Within a learned potential, Reuss's bound at 300 K, on a structure that the potential relaxed and DFT didn't, Ba1 Ru4 Sb12 [#204] is found to have a MLFF Reuss bound on the bulk modulus at T = 300 K of 100.9 GPa.
SrAu2O4 [I41/a] was studied in DD-r2SCANH with spin-orbit coupling, where its bandgap difference (lowest direct − fundamental, DD-r2SCANH) equals 0.00 eV.
La1 Mg2 [#194] was studied in r2SCAN, where its α²F-weighted log-average phonon energy from r2SCAN equals 8.1 meV, its clean-limit London penetration depth (r2SCAN) equals 109 nm, its intrinsic coherence length ξ0 from r²SCAN equals 51 nm, its relative width of the superconducting gap distribution on the Fermi surface (r2SCAN functional) equals 23 % and its twice the first moment of the Eliashberg function α²F(ω) in r2SCAN equals 113 meV².
As1 Cu1 Si1 Zr1 [#129] was studied in r2SCAN, where its ρ equals 6.62 g cm⁻³, its energy above the convex hull of competing phases equals 14 meV per atom, its atomisation energy per atom equals 4.96 eV/atom and its Fermi-level density of states equals 0.15 per eV per atom.
Within PBEsol, Mo3 Sn4 Y2 [#71] (wavelength: 250, thickness: 10) is found to have a minimum plasma energy over polarizations of 0.86 eV and an intermediate principal plasma energy normalized to the largest of 0.87.
Within DD-RSH-CAM with spin-orbit coupling, chalcopyrite ZnSiP₂ is found to have a calculated E_gap of 1.95 eV. When it is measured, the band gap is 2.07 eV (experimental pseudodirect gap quoted from Landolt-Börnstein).
Within r2SCAN, Ca1 N4 Sc3 [#221] is found to have a ρ of 3.96 g cm⁻³, an atomisation energy per atom of 5.81 eV/atom and a Fermi-level density of states of 0.333 per eV per atom.
Within r2SCAN+rVV10, As2 Na2 Pt1 [#63] is found to have an atomic volume of 21.9 Å³ per atom.
CaCu4As2 [R-3m] was studied in r2SCAN+rVV10, where its largest principal plasma frequency equals 3.41 eV and its plasma frequency anisotropy (ωp,max − ωp,min) equals 0.32 eV.
Within r2SCAN, N2 O1 Ti1 Zn2 [#36] is found to have a calculated E_gap of 2.33 eV.
Within r2SCAN, Ag1 Ba2 O3 [#71] is found to have a magnetic moment per atom of 0.00 μB/atom.
Ti2TcAl [Fm-3m] was studied in PBEsol, fully quasi-harmonic, where its full-QHA αV/3 at 300 K (PBEsol) equals 8.7 ×10⁻⁶ K⁻¹.
B2 K2 O6 Sn1 [#166] was studied in r2SCAN+rVV10, where its atomic volume equals 12.3 Å³ per atom.
Within r2SCAN+rVV10, ScInS2 [R-3m] (remark: without LO-TO splitting) is found to have a highest-frequency Γ mode without LO–TO splitting of 319 cm^-1.
Br1 Cl4 Ge1 [#147] (gap: HSE06, wavelength: 589, thickness: 500) was studied in r2SCAN with independent particles and HSE06's gap, at long wavelengths, where its zero-frequency IPA refractive index n(0) equals 1.62 and its long-wavelength birefringence in the independent-particle approximation equals 0.099.
Within r2SCAN+rVV10 with independent particles and HSE06's gap, at 589 nm, As1 K2 S3 Tl1 [#198] (gap: HSE06, wavelength: 589, thickness: 500) is found to have a birefringence at 589 nm (if below the direct band gap) of 0.000.
Within r2SCAN, Mg1 Si1 Zn1 [#129] is found to have a ρ of 3.77 g cm⁻³, an energy above the convex hull of competing phases of 102 meV per atom and a Fermi-level density of states of 0.24 per eV per atom.
As1 P1 Sr1 Zn1 [#44] was studied in r2SCAN+rVV10, where its atomic volume equals 21.6 Å³ per atom.
Within r2SCAN, FeIr [Pm-3m] is found to have a magnetic moment per atom of 0.00 μB/atom.
Bi1 Cl2 F2 Rb1 [#63] was studied in r2SCAN+rVV10, where its magnetic moment per atom equals 0.00 μB/atom.
Ca1 O4 Sr1 Ti1 [#107] was studied in r2SCAN, where its atomic volume equals 13.0 Å³ per atom.
Within r2SCAN, Co1 Sb1 Te1 [#31] is found to have an atomic volume of 20.9 Å³ per atom.
B1 Ba1 Br1 H4 [#160] was studied in r2SCAN, where its E_f equals -0.91 eV/atom.
Within LDA, As5 Au1 Bi1 P8 Sb1 [#62] is found to have an E_f of 0.04 eV/atom.
Ru2 Sc1 Tc1 [#225] was studied in r2SCAN, where its E_f equals -0.11 eV/atom.
As2 Be2 Sr1 [#164] (temperature: 300, grain: 50) was studied in Boltzmann equation in PET-MAD, on a structure that the potential relaxed and DFT didn't, where its orientationally averaged κph at T = 300 K from the BTE with MLIP force constants equals 18.99 W/m-K, its lattice contribution to the thermal conductivity at 300 K, maximum over all directions (Boltzmann transport, machine-learnt potential) equals 21.93 W/m-K, its lowest principal lattice thermal conductivity (LTC) at 300 K from a phonon BTE calculation with a machine learning potential (MLP) equals 13.12 W/m-K, its ratio of maximum to minimum directional lattice thermal conductivity at 300 K from the Boltzmann transport equation with a machine learning interatomic potential equals 1.67, its Tr(κL)/3 of the isotope-pure crystal at 300 K from the phonon Boltzmann equation with an ML interatomic potential equals 19.17 W/m-K and its mean ratio of phonon linewidth to phonon frequency at 300 K from the Boltzmann equation with MLIP force constants equals 0.9 %.
Cu3 K1 S2 [#164] was studied in HSE06, where its atomic volume equals 25.0 Å³ per atom. In experiments on Cu3 K1 S2 (C2/m), the volume is 18.23 Å³/atom (diffraction).
Au2 Ba1 Si2 [#139] was studied in PBEsol, where its magnetic moment per atom equals 0.00 μB/atom.
Cs6 F1 H1 Te2 [#225] was studied in r2SCAN, of the electrons alone, where its refr. index equals 1.953 and its birefringence equals 0.000.
Within r2SCAN+rVV10, NaGaGeSe4 [I-4] is found to have a magnetic moment per atom of 0.00 μB/atom.
Within r2SCAN+rVV10, C4 N4 Ru1 Sr3 [#1] is found to have an E_f of -0.59 eV/atom.
InTaO3 [Fd-3m] was studied in r2SCAN, where its atomic volume equals 14.8 Å³ per atom.